Computed values

Within LDA, YNiBC (space group P4/nmm, no. 129) is found to have a ΔE$_{f}$ of -0.58 eV/atom. When ScAl3 (Pm-3m) is measured, the formation enthalpy is -174 kJ/mol (L12 ordered cubic, 300 K). Within PBEsol, L12 ScAl$_{3}$ (space group Pm-3m, no. 221) is found to have a ΔE$_{f}$ of -0.48 eV/atom. Within PBEsol, CuTaW$_{2}$ (space group P4mm, no. 99) is found to have a ΔE$_{f}$ of 0.14 eV/atom. Zr$_{3}$CN$_{2}$ (space group P-3m1, no. 164) was studied in r²SCAN+D3(BJ), where its ΔE$_{f}$ equals -1.75 eV/atom. Within PET-MAD-S 1.6 (machine-learned potential), HfTiC (space group R3m) is found to have a ΔE$_{f}$ of -0.73 eV/atom. Hf$_{3}$TaC$_{4}$ (space group Pm-3m, no. 221) was studied in PBEsol, where its ΔE$_{f}$ equals -0.97 eV/atom. B2 TiOs (space group Pm-3m, no. 221) was studied in PBEsol, where its ΔE$_{f}$ equals -0.72 eV/atom. AlGaP$_{2}$ (space group P-4m2, no. 115) was studied in PBEsol, where its ΔE$_{f}$ equals -0.49 eV/atom. Li$_{3}$Ga$_{2}$ (space group R-3m, no. 166) was studied in PBEsol, where its ΔE$_{f}$ equals -0.34 eV/atom. KCdBi (space group P4/nmm, no. 129) was studied in PBEsol, where its ΔE$_{f}$ equals -0.32 eV/atom. TiW2 (space group I4/mmm) was studied in PBEsol, where its ΔE$_{f}$ equals -0.06 eV/atom. When Na2MoO4 (Fd-3m) is measured, the formation enthalpy is -368 kcal/mol (298 K). Na$_{2}$MoO$_{4}$ (space group Fd-3m, no. 227) was studied in RPBE, where its ΔE$_{f}$ equals -2.02 eV/atom.